Computed values

formula, symmetry, case, method, atomic volume [Å³ per atom], observed
GaIn3Te2S2, "F222, orthorhombic", external pressure of 1.5 GPa, MACE-MPA-0 (machine-learned potential), 28, -
Fr2AsOF5, "I4mm, tetragonal", external pressure of 4.5 GPa, HSE, 19, -
Ta8Ru3Cd, P4/mmm, -, MACE-MPA-0 (machine-learned potential), 17, -
MoNbSe4, "Pmmn, orthorhombic", -, r²SCAN+D3(BJ), 21, -
C4H6O2, "P21/c, monoclinic", external pressure of 1.5 GPa, HSE06+D3, 8, "C4H6O2 (P21/c) at ambient pressure: volume 8.96 Å³/atom (180 K, diffraction)"
Al4SiC4, "P63mc, hexagonal", -, r²SCAN, 11, "volume 11.20 Å³/atom (298 K, diffraction)"
Ni3Ru3Ge2Si2, "Cm, monoclinic", +1% isotropic strain within the (010) plane, r²SCAN, 14, -
PbSnCu5, "P4/mmm, tetragonal", -, GGA-PBEsol, 16, -